GFN1-xTB (tight binding) predicts that AlGaPAs (Pmc21) (at 0.5 GPa) has an average volume per atom of 22.1 Å³/atom.
revPBE+D3(BJ) predicts that ZnSiN2 (P3m1, trigonal) has an average volume per atom of 10.4 Å³/atom.
PET-OMat-S (machine-learned potential) gives WNb6 (Fmmm) an average volume per atom of 18.0 Å³/atom.
Measurements on HfO2 (P21/c) at ambient pressure find a volume of 11.53 Å³/atom (diffraction). GGA-PBE predicts that t-HfO2 (under an applied pressure of 10 GPa) has an average volume per atom of 10.7 Å³/atom.
GGA-PBEsol predicts that Au2GaSn2Sb (P-4m2, tetragonal) has an average volume per atom of 23.6 Å³/atom.
GGA-PBE gives LiBaLaTeO6 (F-43m, cubic) an average volume per atom of 13.1 Å³/atom.
SevenNet-l3i5 (machine-learned potential) predicts that Sc2CoMoO6 (C2/m, monoclinic) has an average volume per atom of 12.4 Å³/atom.
MACE-MPA-0 (machine-learned potential) predicts that RuAl4 (C2/m) (at 10 GPa) has an average volume per atom of 14.1 Å³/atom.
MEAM (force field) predicts that MnFeCo4Ni2 (P3m1, trigonal) (-2% isotropic strain within the (0001) plane) has an average volume per atom of 11.0 Å³/atom.
PET-OMAD-S (machine-learned potential) gives AlIn3O6 (R3, rhombohedral) (-3% isotropic strain within the (10-10) plane) an average volume per atom of 11.2 Å³/atom.
Experimentally, unstrained TiO2 (P42/mnm) has a volume of 10.41 Å³/atom (diffraction). GFN1-xTB (tight binding) gives rutile TiO2 (+0.75% isotropic strain within the (100) plane) an average volume per atom of 9.3 Å³/atom.
GGA-PBEsol predicts that Zr4Al3C6 (P63/mmc, hexagonal) (-1% uniaxial deformation along [11-20]) has an average volume per atom of 12.1 Å³/atom.